Crystal & Space group & Case & lab value & Theory & Remark & Result \\
\hline
HfZr2NbO8 & Cm & - & - & SevenNet-0 (machine-learned potential) & - & E_form -3.17 eV/atom \\
Na2CO3 & C2/m & - & - & HSE06@PBE & - & computed lowest direct band-gap energy E_dir 6.106 eV \\
RuNiGeSi & P4mm & - & - & revTPSS & doubtful: it includes the strain energy of another functional's geometry & E_form -0.42 eV/atom \\
wurtzite GaN & P6_3mc & +2.4% uniaxial deformation along [1-100] & unstrained GaN (P63mc): highest zone-centre phonon = 692 cm⁻¹ (300 K, inelastic x-ray scattering) & optB88-vdW & without LO-TO splitting & ω_max(Γ) 647 1/cm \\